Computed values

| Formula | Symmetry | Case | Theory | Result | experiment |
|---|---|---|---|---|---|
| hcp Li | P63/mmc | - | WC | density of states within about 0.2 eV of the Fermi energy 0.490 states/eV per atom; avg. Fermi velocity v_F 7.698 10⁵ m/s; Drude ħω_p (rms average over x, y and z) 6.548 eV; in-plane Drude plasma frequency 6.551 eV; c-axis Drude plasma frequency 6.543 eV; orientation-averaged ρλ product 9.546 10⁻¹⁶ Ω m² | Li (Im-3m): plasma energy = 6.4 eV (by fitting optical data), plasma energy = 6.4 eV (Drude fit to optical data) |
| tetragonal S2TlV2 | I4/mmm, #139 | at the lattice parameters of Ni2TlS2 | DFT (PBEsol) | density of states within about 0.2 eV of the Fermi energy 0.506 states/eV per atom | - |
| hexagonal cobalt monotelluride (CoTe) | P63/mmc, #194 | at the lattice parameters of RhTe | DFT (PBEsol) | density of states within about 0.2 eV of the Fermi energy 1.118 states/eV per atom; avg. Fermi velocity v_F 2.987 10⁵ m/s; orientation-averaged ρλ product 10.51 10⁻¹⁶ Ω m² | - |
| cubic CoSn | Pm-3m, #221 | at the lattice parameters of CoGa | r2SCAN meta-GGA | density of states within about 0.2 eV of the Fermi energy 0.791 states/eV per atom; avg. Fermi velocity v_F 2.825 10⁵ m/s; spin polarisation near the Fermi level -66.63 %; largest on-site spin moment 0.585 μ_B; Drude ħω_p (rms average over x, y and z) 5.862 eV; orientation-averaged ρλ product 8.268 10⁻¹⁶ Ω m² | - |
| AlB2-type ZrB2 | P6/mmm | at 2.5 GPa | DFT-LDA | density of states within about 0.2 eV of the Fermi energy 0.101 states/eV per atom | - |
| hexagonal Sc2Si | P63/mmc, #194 | - | DFT (PBEsol) | density of states within about 0.2 eV of the Fermi energy 1.261 states/eV per atom; Drude ħω_p (rms average over x, y and z) 3.555 eV; in-plane Drude plasma frequency 2.600 eV; c-axis Drude plasma frequency 4.939 eV; orientation-averaged ρλ product 10.45 10⁻¹⁶ Ω m²; in-plane ρλ product 18.38 10⁻¹⁶ Ω m² | - |
| tetragonal Ti3W | P4/mmm, #123 | - | DFT (PBE) | density of states within about 0.2 eV of the Fermi energy 1.753 states/eV per atom; avg. Fermi velocity v_F 3.028 10⁵ m/s | - |
| tetragonal hafnium(II) hydride | - | - | DFT (PBEsol) | density of states within about 0.2 eV of the Fermi energy 0.168 states/eV per atom; G_H 35.34 GPa; E_VRH 98.54 GPa; elastic stiffness c11 259.9 GPa; elastic stiffness c12 107.2 GPa; elastic stiffness c13 123.1 GPa | - |
| Rh | Fm-3m | at 20 GPa | DFT (PBEsol) | density of states within about 0.2 eV of the Fermi energy 1.148 states/eV per atom; avg. Fermi velocity v_F 6.694 10⁵ m/s; G_H 213.6 GPa; E_VRH 543.1 GPa; elastic stiffness c11 602.7 GPa; elastic stiffness c12 292.3 GPa | Rh (Fm-3m) at ambient pressure: Young's modulus = 378.54 GPa, C11 = 413 GPa (single crystal), C12 = 194 GPa (single crystal); Rh (fcc, Fm-3m) at ambient pressure: shear modulus = 147.1 GPa |
| beta-elemental tin | - | under biaxial strain of -2.4% in the (001) plane, other dimensions fixed | DFT-LDA | density of states within about 0.2 eV of the Fermi energy 0.440 states/eV per atom; avg. Fermi velocity v_F 13.14 10⁵ m/s | - |
| trigonal CuIr | P-3m1, #164 | - | LDA (VWN) | density of states within about 0.2 eV of the Fermi energy 0.857 states/eV per atom; avg. Fermi velocity v_F 4.131 10⁵ m/s | - |
| cubic Ag2Na | Fd-3m, #227 | - | DFT-LDA | density of states within about 0.2 eV of the Fermi energy 0.274 states/eV per atom | - |
| NiAs-type SnCu | P63/mmc | -2% uniaxial strain along [0001] | DFT-LDA | density of states within about 0.2 eV of the Fermi energy 0.312 states/eV per atom; avg. Fermi velocity v_F 11.88 10⁵ m/s; energy relative to the unstrained structure 3.729 meV per atom | - |
| cubic AgMo3 | Pm-3n, #223 | - | r2SCAN meta-GGA | density of states within about 0.2 eV of the Fermi energy 0.751 states/eV per atom | - |
| TiAl2 | P-3m1 | - | DFT (PBE) | density of states within about 0.2 eV of the Fermi energy 0.961 states/eV per atom; avg. Fermi velocity v_F 3.676 10⁵ m/s | - |
| HfWC2 | P-3m1 | on the lattice of HfTaC2 | DFT (PBEsol) | density of states within about 0.2 eV of the Fermi energy 0.416 states/eV per atom; avg. Fermi velocity v_F 3.764 10⁵ m/s; Drude ħω_p (rms average over x, y and z) 3.721 eV; in-plane Drude plasma frequency 3.680 eV; c-axis Drude plasma frequency 3.801 eV; orientation-averaged ρλ product 14.55 10⁻¹⁶ Ω m² | - |